Calculated properties

We ran HISS on Ag<sub>2</sub>SiS<sub>3</sub> [Cc, no. 9] and found that its calculated electronic band gap is 3.11 eV. When In<sub>5</sub>AgS<sub>8</sub> [F-43m, no. 216] is calculated with hybrid DFT (HSE06), the calculated electronic band gap is 1.01 eV. When In5AgS8 (alloy, Fd-3m) is measured, the band gap is 1.84 eV (ellipsometry).